First-principles data

Crystal, Space group, Method, Result, expt.
Tl3TaS4, I-43m, r²SCAN with spin-orbit coupling, band gap with spin-orbit coupling in r2SCAN 2.28 eV, band gap = 2.7 eV (optical absorption edge)
Ca3MgNi6B2, R-3m, DFT (r2SCAN), density 5.04 g/cm³; energy above competing phases 29 meV/atom; cohesive energy 4.30 eV/atom; states at Fermi level 0.49 per eV per atom, -